DFT results

Q: What does ωB97X-D3(BJ) give for the abstraction GeH4(g) + H(g) → GeH3(g) + H2(g)?
A: The reaction entropy at 298 K and 1 bar is 28.5 J/(mol K) and the zero-point contribution to the reaction enthalpy is 1.0 kJ/mol.

Q: What does r²SCAN give for an O vacancy in amorphous In-Ga-Zn oxide (In:Ga:Zn = 3:1:1) (remark: a learned potential made the glass; not checked against measurements)?
A: The standard deviation over samples of the long-range migration barrier from the deepest site (charge +2) is 0.31 eV.

Q: What does RPBE//rev-vdW-DF2 give for the dissociation of SiCl3N(C(CH3)(NCH3))(CH3)* into Me-amd* and SiCl3* on the Si-terminated IrSi(011) surface (axes b < a < c) (Me-amd: N,N'-dimethylacetamidinate) (remark: only an estimate, as no saddle converged)?
A: The energy of the transition state relative to the gas-phase reactant is 1.15 eV.

Task: estimate the RPBE ΔSCF on r²SCAN+rVV10 geometries result for an N atom (bonded to C and N, and to W of the surface) of intact adsorbed 1,2,4-triazole on bare (110)-oriented tungsten surface (adsorbate coverage of 0.88 per nm²) (remark: its lab check passed, but had no case like this).
Answer: core-level N 1s binding energy (from the Fermi level, calibrated to one measured line) 398.76 eV

Q: What does r²SCAN with a full core hole give for an O atom (neighbours Ga at 1.82 Å (which has 4 O), Ga at 1.84 Å (4 O), Zn at 2.12 Å (4 O); 2.24 Å from the defect) at an O vacancy (charge +2; the missing O was bonded to 1 Ga and 3 Zn; nearest metals Zn at 1.9 Å, Zn at 2.4 Å, Ga at 2.8 Å, Zn at 3.0 Å and Zn at 3.1 Å) in amorphous mixed oxide of indium, gallium and zinc in the atomic proportions 1:3:6 (remark: such values missed their lab check; a learned potential made the glass)?
A: The shift of the onset of the O K-edge absorption (relative to the same atom without the defect) is -0.22 eV and the shift of the centroid of the O K-edge absorption (relative to the same atom without the defect) is -0.49 eV.

Task: estimate the RPBE result for Ir-substituting Si at the [001] symmetric tilt Σ5 (310) grain boundary in CsCl-type IrAl (one segregated atom for every 0.85 nm² of boundary) (remark: not checked against measurements).
Answer: Rice-Wang change in the work of separation per solute atom (negative if embrittling) (solute left where the cleavage finds it) 0.13 eV

Q: What does r²SCAN give for an O atom (bonded to 1 In and 3 Zn; 2.88 Å from the defect) at interstitial H (charge -1; as H on metal; nearest metals Zn at 1.6 Å, Zn at 1.7 Å, Zn at 2.6 Å, Zn at 2.6 Å and Zn at 2.8 Å) in amorphous ternary oxide containing indium and zinc in a mole ratio of 1 to 3 (remark: not checked against measurements; a learned potential made the glass; usually not the lowest form at this charge; includes a lasting rearrangement of the glass; without the cell's charged background, about 0.2 eV higher per unit of positive charge; with the core hole its sign may differ)?
A: The initial-state O 1s binding-energy shift (relative to its element's mean in the defect-free film) is 0.46 eV and the initial-state O 1s binding-energy shift (relative to the same atom without the defect) is -0.15 eV.

Q: What does LDA give for wurtzite GaN with Zn on 16.7% of the cation sites and Zr on 16.7% of the cation sites ((0001) film at +2% biaxial strain, one quasi-random Ga32Zn8Zr8N48 cell) (remark: not checked against measurements)?
A: The lattice constant a is 3.303 Å and the lattice constant c is 5.073 Å.

Task: estimate the r²SCAN+rVV10 result for the reaction O-H* + ZrCp(NMe2)3 → O-Zr(C5H5)(NMe2)2* + HNMe2 (ZrCp(NMe2)3 = (cyclopentadienyl)tris(dimethylamido)zirconium) on OH-terminated amorphous HfO2 (6.7 OH nm⁻²) (A = 1.19 nm² per cell) (remark: not checked against measurements; one patch of a glass that a learned potential made).
Answer: reaction energy (from the separated reactants to the adsorbed products) -1.60 eV, reaction energy (from the separated reactants to the separated products) -1.15 eV, reaction energy (from the separated reactants to the separated products, with the surface annealed) -1.26 eV and desorption energy of the gaseous product 0.45 eV

Q: What does r²SCAN+rVV10 give for AlN, layered hexagonal, buckling suppressed by constraint, Lu dopant on 33.3% of cation sites (epitaxially strained to the (0001) plane of the wurtzite phase at -1% biaxial strain, single Al32Lu16N48 SQS)?
A: The volume per cation site is 22.22 Å³, the c/a ratio is 1.456 and the mean in-plane stress (positive if tensile) is -28.3 GPa.

Q: What does r²SCAN+rVV10 give for the etch step (*Si)2(*SiH)SiF + HCl(g) → (*Si)(*SiH)SiClF + *SiH (HCl breaking the Si-Si back bond) on mono-H-terminated Si(100)-(2×1) (one H bonded to each dimer atom) (surface area of 1.18 nm² per cell)?
A: The length of the new Si-Cl bond in the product is 2.07 Å and the length of the new Si-H bond in the product is 1.49 Å.

Task: estimate the CCSD(T)//ωB97X-D3(BJ) result for the gas-phase dissociative ionization e⁻ + BCl3(NHMe2) → BCl3 + HNMe2⁺ + 2 e⁻ (remark: not checked against measurements).
Answer: thermochemical threshold energy at 0 K 9.73 eV

Task: estimate the LAK on r²SCAN geometries result for a Zn atom (bonded to 4 O; to 5 O without the defect; 3.34 Å from the defect) at interstitial H (charge +1; as a hydroxyl; nearest metals In at 2.6 Å, In at 2.6 Å, In at 3.0 Å, Ga at 3.0 Å and Zn at 3.3 Å) in low-density amorphous InGaZnO4 (4.75 g/cm³) (remark: such values missed their lab check; a learned potential made the glass).
Answer: quadrupole coupling C_Q of ⁶⁷Zn -14.8 MHz

Task: estimate the r²SCAN+rVV10 result for the band of the O-H stretch of hydrogen-bonded OH bonded to Hf and Si (one mode per cell) at the reacting site before the step O-HfCl3* + NH3 → O-HfCl2(NH2)* + HCl (earlier: HfCl4 binds at O-H and loses Cl as HCl) on (101)-oriented alpha-cristobalite SiO2 with 4.9 Q3 Si-OH surface sites per nm² (in-plane cell area of 1.6 nm²) (remark: such values missed their lab check in r2SCAN+rVV10; rough for a hydrogen-bonded group).
Answer: anharmonic wavenumber (Morse estimate) 3326 cm-1

Q: What does PBEsol give for the (532)[-111] symmetric tilt boundary (Σ19) in a bcc molybdenum bicrystal (remark: the same calculation in r2SCAN missed its lab check)?
A: The grain boundary energy is 1.744 J/m².

Task: estimate the r²SCAN result for tetragonal (P42/nmc) ZrO2 with La on 6.25% of the cation sites and Ta on 6.25% of the cation sites (clamped to the polar phase's (001) plane at 0% biaxial strain, in its own lowest orientation, one quasi-random Zr28La2Ta2O64 cell) (remark: not checked against measurements).
Answer: shortest edge of the pseudocubic cell 5.108 Å, middle edge of the pseudocubic cell 5.131 Å and longest edge of the pseudocubic cell 5.309 Å

Q: What does r²SCAN+SOC give for C14 Cu2Cd (structure optimized with r2SCAN)?
A: The ballistic conductance per area (across the (0001) plane) is 0.693 ×10¹⁵ S/m², the ballistic conductance per area (across the (10-10) plane) is 0.800 ×10¹⁵ S/m², the ballistic conductance per area (across the (11-20) plane) is 0.827 ×10¹⁵ S/m² and the ballistic conductance per area (across the (10-11) plane) is 0.789 ×10¹⁵ S/m².

Q: What does harmonic transition-state theory on optB88-vdW//rev-vdW-DF2 give for cleavage of hydrogen from surface-bound CH2C, with CHC and H both staying adsorbed, on tetragonal MoSi2(112) terminated by silicon (remark: the same calculation in rev-vdW-DF2 missed its lab check on barriers)?
A: The log10 of the backward rate constant in s⁻¹ (300 °C, per site at unit coverages) is -0.7.

Q: What does r²SCAN give for an In atom (bonded to 6 O; 3.38 Å from the defect) at interstitial H (charge -1; as H on metal; nearest metals Ga at 1.7 Å, In at 1.7 Å, Ga at 2.6 Å, In at 2.9 Å and In at 3.4 Å) in amorphous In-Ga oxide (In:Ga = 3:1) (remark: such values missed their lab check, which had only other elements; a learned potential made the glass; usually not the lowest form at this charge; includes a lasting rearrangement of the glass; the sign means little, as η is near 1)?
A: The quadrupole coupling C_Q of ¹¹⁵In is -94 MHz and the field-gradient asymmetry η is 0.96.

Task: estimate the HSE06 result for the Cu interstitial in sapphire (alumina) (charge +3, spin 1, about S6 symmetry, nucleus: Cu with 6 O at 1.92 Å, part of the defect and with the most spin).
Answer: net spin on the atom (in its Voronoi cell) 1.001 electrons, net s spin on the atom (in its PAW sphere) -0.011 electrons, net p spin on the atom (in its PAW sphere) -0.019 electrons and net d spin on the atom (in its PAW sphere) 1.030 electrons

Experiment gives TlCu2S2 (I4/mmm) a = 3.777, c = 13.379 Å (diffraction).
Q: What does r²SCAN give for TlCu2S2 (space group I4/mmm)?
A: The lattice constant a is 3.763 Å and the lattice constant c is 13.601 Å.

Q: What does r²SCAN+rVV10 give for HF adsorbed on bare Pd(111) (coverage 0.95 per nm², intact) (remark: this method missed its lab check)?
A: The adsorption energy (negative if bound) is -0.27 eV.

Task: estimate the r²SCAN+rVV10 result for the reaction Mo(PhEt)2 → C16H19Mo* + H* (by C-H scission, on the surface's metal atoms; Mo(PhEt)2 = bis(ethylbenzene)molybdenum) at a full inhibitor layer of acetylacetone (enol) (bound by Hacac → C5H7O2* + ½ H2; 3.4 per nm²), less one molecule per cell, on bare (100) face of TiN (A = 1.78 nm² per cell) (remark: its electronic state is in doubt).
Answer: reacting C-H distance at the transition state 2.07 Å, reacting H-Ti distance at the transition state 1.82 Å and reacting C-Ti distance at the transition state 3.72 Å

Q: What does HSE06 give for interstitial O in amorphous In-Zn oxide (In:Zn = 1:1) (at a site where it rests at charge 0 as a peroxide ion, with O bonded to Zn at 2.16 Å, In at 2.18 Å, In at 2.30 Å, and O bonded to Zn at 2.16 Å, In at 2.16 Å, In at 2.39 Å, Fermi level at the conduction band minimum, against ½O2) (remark: a learned potential made the glass; not checked against measurements, and a related check on crystals missed; one site in one model)?
A: The formation energy (charge 0) is 0.93 eV and the formation energy (charge -2) is -0.45 eV.